r2SCAN gives Ce$_3$Pt$_2$ (R-3) a net magnetic moment of 0.8 μB per atom.
r2SCAN+rVV10 gives Na$_2$LaIO$_6$ (R-3) a shear modulus of 53 GPa and a Young's modulus of 134 GPa.
r2SCAN+U predicts that CsV(SO4)2 (P-3) has a density of 3.40 g/cm³.
r2SCAN+U gives Sr2FeMoO6 (I4/m) a volume of 12 Å³ per atom. Experimentally, Sr2FeMoO6 (I4/mmm) has a volume of 12.28 Å³/atom (diffraction).
r2SCAN predicts that W2FeNiSi2 (Cmcm) has a formation energy of -0.3 eV per atom.
r2SCAN+U predicts that NbV(BO$_3$)$_2$ (P-1) has a formation energy of -2.6 eV per atom.
PBE predicts that BaCaP$_2$S$_6$ (P-1) has a net magnetic moment of 0.0 μB per atom.
PBE predicts that NiSbSe (P213) has a formation energy of -0.3 eV per atom.
r2SCAN+U predicts that LiMnPO$_4$ (Pnma) has a formation energy of -2.5 eV per atom.
HSE06+D3 gives MnI$_2$ (Ibam) a volume of 37 Å³ per atom.
HSE06 predicts that Cs$_2$Cu$_2$SnSe$_4$ (C222) has a formation energy of -0.7 eV per atom.
r2SCAN gives LiCuBe (P4/nmm) a density of 3.61 g/cm³, a cohesive energy of 3.13 eV/atom and a states at Fermi level of 0.30 per eV per atom.
r2SCAN+rVV10 predicts that RbTlPbO2 (C2/m) has a density of 8.10 g/cm³, an energy above competing phases of 33 meV/atom and a cohesive energy of 3.57 eV/atom.
r2SCAN+rVV10 predicts that Ba$_4$As$_3$ (I-43d) has a calculated band gap of 0.0 eV.
r2SCAN predicts that ZnRhF$_7$ (Imma) has a calculated band gap of 0.6 eV.
r2SCAN predicts that open-framework Si (Si24) (Cmcm) has a formation energy of 0.1 eV per atom.
PBE gives SrMg2Bi2 (P-3m1) a formation energy of -0.6 eV per atom.
r2SCAN gives NaCu$_3$V$_4$O$_{12}$ (Im-3) a volume of 9 Å³ per atom.
DD-r2SCANH with spin-orbit coupling gives LuCuSe2 (P3m1) an excess of the least direct gap over the band gap by DD-r2SCANH of 0.45 eV.
r2SCAN gives Y12Ga7 (Im-3) a density of 5.07 g/cm³, an energy above competing phases of 131 meV/atom, a cohesive energy of 4.12 eV/atom and a states at Fermi level of 0.70 per eV per atom.
r2SCAN predicts that Hf6Rh7Al16 (Fm-3m) has a formation energy of -0.9 eV per atom.
r2SCAN gives K$_2$Mn$_2$ReO$_6$ (C2/m) a formation energy of -1.9 eV per atom.
a fit to the RPA's screening (on r2SCAN's bands) gives CsCaCl3 (Cmcm) an inverse range of the screening of 1.28 Å⁻¹.
r2SCAN predicts that CrSi$_2$ (I4/mmm) has a shear modulus of 191.3 GPa and a Young's modulus of 442 GPa. In the lab, CrSi2 (P6222) shows a shear modulus of 147 GPa and a Young's modulus of 347 GPa.
r2SCAN predicts that Gd$_3$Cu$_3$Sb$_4$ (I-43d) has a largest atomic moment of 7.06 μB, a magnetisation of 0.37 T and a lead of parallel spins over the best other order of -8 meV per magnetic atom.
HSE06 predicts that Sr4AuN2I (R-3m) has a calculated band gap of 1.4 eV.
r2SCAN gives CoSn$_2$ (I4/mcm) a shear modulus of 63 GPa and a Young's modulus of 159 GPa.
r2SCAN gives CaMnFeGe2 (Cmme) a formation energy of -0.4 eV per atom.
r2SCAN+rVV10 gives Cs$_2$NiO$_3$ (Cmcm) a formation energy of -1.3 eV per atom.
PBEsol predicts that UCoSi$_2$ (Cmcm) has an energy to lift an f electron into the empty bands, in the Hubbard-I limit of 3.1 eV.
HSEsol predicts that rhombohedral CsGeCl$_3$ (R3m) has a calculated band gap of 4.8 eV.
r2SCAN+rVV10 gives Pt$_2$SiS$_4$ (P4/nmm) a density of 5.82 g/cm³, an energy above competing phases of 178 meV/atom and a cohesive energy of 4.64 eV/atom.